Calculated properties

crystal; space group; case; functional; result; measured
ZrS2; Fm-3m, No. 225; -; DFT (r2SCAN); volume 20.4 Å³ per atom; -
SrCaTi2O6; I-42m, No. 121; -2.4% (001) biaxial strain; MACE-MPA-0 (machine-learned potential); volume 11.5 Å³ per atom; -
Ge3Si3N8; C2, No. 5; +1.2% strain applied along the [100] axis; DFT-PBE; "lattice constant a 9.544 Å; lattice constant b 6.642 Å; lattice constant c 6.661 Å; density 4.586 g/cm³; mean distance to the nearest neighbour 1.776 Å; shortest distance from Ge to its first shell of neighbours 1.848 Å"; -
NiCo2As2Cl2; Cm, No. 8; -; DFT-PBEsol; density of states within about 0.4 eV of the Fermi level 0.526 states/eV per atom; -
SiSn; P63mc; -; hybrid DFT (HSE06); calculated band gap 0.69 eV; -
Al2SeS; -; 2D form, in-plane strain: +1%, biaxial; DFT (r2SCAN); calculated smallest direct gap 2.999 eV; -
CdMnSSe; R3m; -; AM05; "density of states within about 0.4 eV of the Fermi level 0.165 states/eV per atom; largest spin moment on one atom 4.276 μB"; -
Co2Au3; R-3m; -; DFT (r2SCAN); "density of states within about 0.2 eV of the Fermi level 0.681 states/eV per atom; spin polarisation near the Fermi level -61.86 %; largest spin moment on one atom 2.119 μB"; -
ZrTi3Si4; Pm, No. 6; -; DFT (r2SCAN); density of states within about 0.2 eV of the Fermi level 0.279 states/eV per atom; -
MgCu2O3; P4mm, No. 99; under 3 GPa; rev-vdW-DF2; "lattice constant a 3.819 Å; lattice constant c 9.220 Å; density 4.926 g/cm³; mean distance to the nearest neighbour 1.943 Å; shortest distance from Mg to its first shell of neighbours 1.984 Å; longest distance from Mg to its first shell of neighbours 2.022 Å"; -
ilmenite CdSnO3; R-3; +1.5% uniaxial strain along [0001]; DFT-PBEsol; calculated smallest direct gap 1.284 eV; unstrained CdSnO3 (ilmenite, R-3): band gap 3.07 eV
wurtzite GaP; P63mc; -; DFT-PBEsol; "shear modulus (Hill average) 52.32 GPa; Young's modulus (Hill average) 130.3 GPa; elastic constant C11 161.6 GPa; elastic constant C12 54.07 GPa; elastic constant C13 36.37 GPa"; GaP (F-43m): shear modulus 55.3 GPa (isotropic average of measured elastic constants), Young's modulus 139 GPa (polycrystal, 298 K)